[PBE] HfMoN2 in P-3m1, trigonal, -3% biaxial strain in the (10-10) plane: computed band-gap energy = 0.00 eV
[TPSS] zinc-blende GaP in F-43m: energy relative to wurtzite = -7.07 meV per atom
[PBEsol] Te in Pm-3m: volume = 31.1 Å³/atom; vs measured: Te (P3121): volume = 33.94 Å³/atom (diffraction)
[PW91] Be4MnZn in F-43m: DOS within ~0.2 eV of E_F = 0.329 states/eV per atom, spin polarization near the Fermi level = -62.12 %, maximum spin magnetic moment on a single atom = 2.551 Bohr magnetons
[r2SCAN+D3(BJ)] W2Mo2S3Te5 in Pm, monoclinic, -0.75% uniaxial strain along [100]: a = 5.791 Å, lattice constant b = 3.394 Å, c-axis length = 14.00 Å, crystallographic density D_x = 7.814 g cm⁻³, mean distance to the closest neighbouring atom = 2.529 Å, shortest center-to-vertex distance in the W coordination polyhedron = 2.386 Å
[PBE] SnGeSi4N8 in Pm, -1.5% biaxial strain in the (001) plane: volume = 11.7 Å³/atom
[GW (G₀W₀@PBE)] tetragonal PbTiO3 in P4mm, tetragonal, +1.6% biaxial strain in the (110) plane, other dimensions held: computed band-gap energy = 3.60 eV
[PBEsol] GeSi3O8 in C2, monoclinic: volume = 14.8 Å³/atom